Simulation summary

crystal & symmetry & measured & theory & remark & result \\
\hline
C15 CaAl2 & Fd-3m & a = 8.02 Å (C15 Laves) & DFT (r2SCAN) & - & length of lattice vector a 7.983 angstrom \\
HoN & Fm-3m & HoN (Fm-3m): smallest direct gap = 1.48 eV (film, optical spectroscopy) & PBE0 & 4f levels left out & calculated bandgap 1.53 eV \\